First-principles data

At the GFN1-xTB (tight binding) level, Al$_4$P$_2$AsSb [I-42m, tetragonal] shows a V/N of 22 Å³/atom.

According to PBEsol, Pd$_3$NbMg$_2$ [P4/mmm, tetragonal] (-1% biaxial strain in the (100) plane) has a V/N of 15 Å³/atom.

According to r²SCAN+D3(BJ), Li2SiS3 [Cmc21] (at 6 GPa) has a V/N of 17 Å³/atom.

At the PBEsol level, CaAuAs [P-6m2] (+3% uniaxial strain along [1-100]) shows a V/N of 22 Å³/atom.

According to rVV10, TiMo$_2$Te$_6$ [R-3, rhombohedral] has a V/N of 27 Å³/atom.

At the SOGGA level, Zr$_3$Ti [Pmm2, orthorhombic] shows a V/N of 21 Å³/atom.

At the r2SCAN level, MgAg2SnS4 [P-42m] (-3% biaxial strain in the (001) plane) shows a V/N of 23 Å³/atom.

According to BEEF-vdW, NaLa2TaO6 [P21/c] has a V/N of 14 Å³/atom.

At the GFN1-xTB (tight binding) level, Si$_3$Ge$_5$ [Amm2, orthorhombic] shows a V/N of 23 Å³/atom.

According to PBEsol, ZnBeTeSe [Pmc2$_1$, orthorhombic] has a V/N of 22 Å³/atom.

At the LDA level, Cs$_2$Te [Pnma, orthorhombic] shows a V/N of 46 Å³/atom.

At the PBEsol+D3(BJ) level, Al$_4$N$_3$Sb [Pmm2, orthorhombic] shows a V/N of 13 Å³/atom.

According to PBEsol, CuAuLaCa [F-43m, cubic] has a V/N of 23 Å³/atom.

At the N12 level, InPdZr$_2$ [P4/mmm, tetragonal] shows a V/N of 20 Å³/atom.

According to EAM (force field), Al$_3$Ti [Pmmm, orthorhombic] (remark: doubtful: it relaxed to a cell whose proportions differ from the given one's by over 8%) has a V/N of 17 Å³/atom.

According to HSE06, W$_3$Ta$_2$Nb [Cmm2, orthorhombic] has a V/N of 17 Å³/atom.

At the SevenNet-l3i5 (machine-learned potential) level, GeRu2O6 [P-31m] shows a V/N of 10 Å³/atom.

At the r²SCAN+D3(BJ)-ATM level, HfSi$_2$Ge$_3$N$_8$ [C2/m, monoclinic] shows a V/N of 10 Å³/atom.

According to SevenNet-0 (machine-learned potential), Ba2Pd2TeSe [C2/m] has a V/N of 29 Å³/atom.

At the MACE-MPA-0 (machine-learned potential) level, Ru$_2$HfP$_2$ [I4/mmm, tetragonal] shows a V/N of 15 Å³/atom.

Measurements on Tl2Te (C2/c) find a volume of 32.68 Å³/atom (293 K, diffraction). At the r²SCAN-L level, Tl$_2$Te [P-3m1, trigonal] shows a V/N of 37 Å³/atom.

At the LDA level, Al$_3$GaInSb$_5$ [R3m, rhombohedral] shows a V/N of 29 Å³/atom.

At the r²SCAN+SOC level, HfZrAsN [R3m] shows a V/N of 16 Å³/atom.

As measured, unstrained SiO2 (P3121) has a volume of 12.58 Å³/atom (diffraction). At the PET-MAD-S 1.6+D3(BJ) (machine-learned potential) level, beta-cristobalite SiO$_2$ [I-42d, tetragonal] (+1.5% biaxial strain in the (100) plane) shows a V/N of 15 Å³/atom.

According to HSE06, Hf2ZnN [P63/mmc] (at 4.5 GPa) has a V/N of 15 Å³/atom.

At the PET-OMAD-S (machine-learned potential) level, RhMo$_2$Nb$_2$Ta [I4mm, tetragonal] (at 16 GPa) shows a V/N of 15 Å³/atom.

At the r2SCAN level, Cu2HgGeTe2SSe [Cm] (-2.4% uniaxial strain along [001]) shows a V/N of 25 Å³/atom.

According to MS0, Sn$_2$Ca [Cmcm, orthorhombic] has a V/N of 27 Å³/atom.

According to PET-OMat-S (machine-learned potential), InSnAu$_4$ [Cmmm, orthorhombic] has a V/N of 20 Å³/atom.

According to PBEsol, InLuK$_2$O$_4$ [P2/m, monoclinic] has a V/N of 15 Å³/atom.

At the SevenNet-0 (machine-learned potential) level, Na$_3$HF$_2$ [Immm, orthorhombic] shows a V/N of 13 Å³/atom.

At the r2SCAN level, InSc$_2$F$_7$ [Cmmm, orthorhombic] shows a V/N of 14 Å³/atom.